Cu2SiTe3 [No. 9] by the study of doping limits (r2SCAN+rVV10, against HSE06's band edges) => n-type Fermi-level limit below EC 0.632 eV, p-type Fermi level limit above Ev -0.72 eV
Zr4PtAl [I422], (211) surface by r2SCAN => surface energy γ 1.72 J/m^2
Sr16Al24CO48Se3 [No. 216] by r2SCAN => ΔEf -3.15 eV atom⁻¹
Ce4Ni3Pt [No. 25] by r2SCAN => V/N 21.7 Å³/atom
(010) NaGe2N3 surface [No. 36] by r2SCAN+rVV10 => surface energy γ 1.71 J/m^2
Sr3AlAs3 [No. 64] by r2SCAN => mass density 4.24 g cm⁻³, formation energy with respect to competing phases -42 meV per atom, E_coh 3.79 eV atom⁻¹; vs measured: Sr3AlAs3 (orthorhombic): density = 4.29 g/cm³ (200 K, from X-ray cell)
Bi15Sc16RuO48 [No. 146] by r2SCAN => incompressibility 102 GPa
Ga4Al2O9 [No. 165] by G0W0 from r2SCAN (with r2SCAN's spin-orbit coupling added) => theoretical lowest direct G₀W₀ quasiparticle gap including SOC 6.59 eV, theoretical G0W0+SOC direct–fundamental gap difference 0.16 eV
Hf3GeN2 [No. 194] by r2SCAN => V/N 13.9 Å³/atom
Zn2AlO2N [No. 29] by r2SCAN => theoretical energy gap 2.11 eV
Ag3AuTe2 [No. 214] by HSE06 => theoretical minimum direct energy gap 0.63 eV, theoretical band gap with SOC 0.52 eV; vs measured: band gap = 0.58 eV (cubic petzite, powder, 300 K, UV-Vis-NIR diffuse reflectance)
Fe6CoGe [No. 166] by r2SCAN => theoretical energy gap 0.00 eV